First-principles data

| Formula | Symmetry | System | Theory | Calculated minimum direct band gap [eV] | experiment |
|---|---|---|---|---|---|
| α-quartz SiO$_{2}$ | P3$_{2}$21 | P = 1.5 GPa | HSE06@PBE | 8.243 | SiO2 (P42/mnm) at ambient pressure: optical gap 8.75 eV (single crystal, 290 K, optical absorption threshold) |
| Zn$_{6}$S$_{5}$Se | P3m1 | - | DFT-PBEsol | 1.549 | - |
| hafnium zirconium tin sulfide (HfZrSnS$_{6}$) | P3m1 | - | DFT-PBE | 1.429 | - |
| Ga$_{4}$AlAs$_{4}$Sb | Imm2 | -2.4% uniaxial deformation along [001] | GW (G0W0 from PBEsol) | 0.823 | - |
| rock-salt AgBr | Fm-3m | at 6 GPa | GW (G0W0 from PBE) | 4.087 | AgBr (phase not stated) at ambient pressure: smallest direct gap 4.44 eV (4.2 K, exciton peak plus binding energy, optical absorption) |
| Ba$_{2}$CdB$_{6}$O$_{12}$ | R-3 | - | rev-vdW-DF2 | 4.534 | - |
| barium tin titanium oxide (BaSnTi$_{2}$O$_{6}$) | Pmm2 | - | hybrid DFT (HSE06) | 2.338 | - |
| ordered Hg$_{0.5}$Mg$_{0.5}$Se | P3m1 | - | PBE0 | 1.846 | - |
| rutile GeO2 | P42/mnm | - | GW (G0W0 from PBE) | 3.054 | band gap 4.68 eV (rutile, 10 K, optical absorption) |
| pyrite-type ZnSe2 | Pa-3 | -3% uniaxial strain along [110] | PBE+D4 | 0.706 | - |
| tin oxide (SnO$_{2}$) | P4$_{2}$/mnm | at the lattice parameters of TiO$_{2}$ | hybrid DFT (HSE06) | 5.264 | unstrained SnO2 (rutile, P42/mnm): band gap 3.6 eV (direct, low temperature) |
| SiC | P3m1 | +1% uniaxial deformation along [0001] | DFT-PBEsol | 2.740 | unstrained SiC (cubic, F-43m): smallest direct gap 6.0 eV (300 K) |
| Zr$_{2}$As$_{2}$ClBr | - | 2D sheet | DFT-PBEsol | 1.160 | - |
| Hf2Sn3O10 | Cmmm | on the lattice of Ti2Sn3O10 | hybrid DFT (HSE06) | 4.667 | - |
| CsKAgLaCl6 | F-43m | - | HSE06@PBE | 5.780 | - |
| cerium zirconium oxide (Ce$_{2}$ZrO$_{6}$) | Immm | - | DFT-PBEsol | 1.993 | - |
| ordered ZnS$_{0.5}$Se$_{0.5}$ | P3m1 | - | hybrid DFT (HSE06) | 2.733 | - |
| ordered Ge$_{0.25}$Si$_{0.75}$O$_{2}$ | C2 | [010] axis strained by -1.5%, remaining dimensions unchanged | RPBE | 4.509 | - |
| CdZnSeS | Pmm2 | -3% biaxial strain in the (001) plane, other dimensions held | GW (G0W0 from PBE) | 1.795 | Cd0.5Zn0.5S0.5Se0.5 (wurtzite, P63mc): band gap 2.45 eV (film, 300 K, optical transmission) |
| RbLiPb2Cl6 | P4/mmm | at 3 GPa | RPBE | 2.209 | - |
| gallium aluminum phosphide (Ga$_{5}$AlP$_{6}$) | P3m1 | [1-100] axis strained by +1%, remaining dimensions unchanged | HSE06@PBE | 2.032 | - |
| BN | Fm-3m | - | hybrid DFT (HSE06) | 7.312 | BN (hexagonal (layered), P63/mmc): smallest direct gap 6.42 eV (film, 300 K, photocurrent excitation spectroscopy) |
| GaI3O9 | P63 | - | HSE03 | 4.294 | band gap 3.94 eV (powder, optical measurement) |
| CuPt-ordered Ga$_{0.5}$Al$_{0.5}$As | R3m | P = 3 GPa | RPBE | 1.423 | - |
| cubic perovskite NaTaO$_{3}$ | - | - | HSE06@PBE | 4.803 | NaTaO3 (orthorhombic, Pnma): band gap 4.1 eV (direct) |
| barium calcium zinc sulfide (BaCa$_{7}$Zn$_{4}$S$_{12}$) | Pm | at the lattice parameters of BaSr$_{7}$Zn$_{4}$S$_{12}$ | HSE06@PBE | 3.386 | - |
| ordered Sn$_{0.5}$Ge$_{0.5}$Se | - | 2D sheet, uniaxial ε = +2% along the shortest lattice translation | DFT-PBE | 1.155 | - |
| ordered PbS$_{0.5}$Te$_{0.5}$ | Pm | - | HSEsol | 0.779 | - |
| HfZrGe2O8 | I-4 | -2.25% biaxial strain in the (001) plane, other dimensions held | DFT-PBE | 4.351 | - |
| ordered Ge$_{0.5}$Si$_{0.5}$O$_{2}$ | P2$_{1}$ | -1.5% isotropic strain within the (001) plane | HSE06@PBE | 6.109 | - |
| cadmium chloride (CdCl$_{2}$) | - | 2D sheet | DFT-PBEsol | 3.975 | - |
| Ga$_{3}$P$_{2}$As | P3m1 | - | DFT-PBEsol | 1.187 | - |